How well do first-principles methods describe stannite Cu2HgSnSe4?

Band gap
- expt.: 0.17 eV (tetragonal)
- calculated, HSE06 with spin-orbit coupling: 0.22 eV
- calculated, DFT-PBE: 0.00 eV
- calculated, DFT (r2SCAN): 0.00 eV
- calculated, RPBE: 0.00 eV
- calculated, mBJ: 0.00 eV
- calculated, hybrid DFT (HSE06): 0.32 eV
- calculated, DFT-PBEsol: 0.00 eV
- calculated, optB88-vdW: 0.00 eV
- calculated, MS2: 0.00 eV
- calculated, r²SCAN+rVV10: 0.00 eV
- calculated, B3PW91: 0.56 eV
- calculated, WC: 0.00 eV
- calculated, DFT (LDA): 0.00 eV
- calculated, TPSS: 0.00 eV

Density
- expt.: 6.45 g/cm³ (tetragonal)
- expt.: 6.531 g/cm³ (stannite, 300 K, X-ray)
- calculated, DFT-PBEsol: 6.532 g/cm³
- calculated, r²SCAN+rVV10: 6.51 g/cm³
- calculated, hybrid DFT (HSE06): 6.35 g/cm³
- calculated, DFT-PBE: 6.173 g/cm³
- calculated, DFT (r2SCAN): 6.41 g/cm³

Lattice constant a
- expt.: 5.829 Å (powder X-ray diffraction)
- expt.: 5.83 Å
- expt.: 5.825 Å (tetragonal)
- calculated, DFT-PBEsol: 5.824 Å
- calculated, DFT-PBE: 5.941 Å
- calculated, DFT (r2SCAN): 5.864 Å